Calculated properties

In experiments on Cs2NaCrF6 (R-3m), the volume is 16.88 Å³/atom (diffraction).
Q: What does BLYP give for Cs2NaCrF6 (Fm-3m, #225)?
A: The volume is 17.4 Å³ per atom.

Q: What does PBEsol give for ordered Mg0.5Cd0.5S (P3m1, #156)?
A: The static permittivity is 7.9.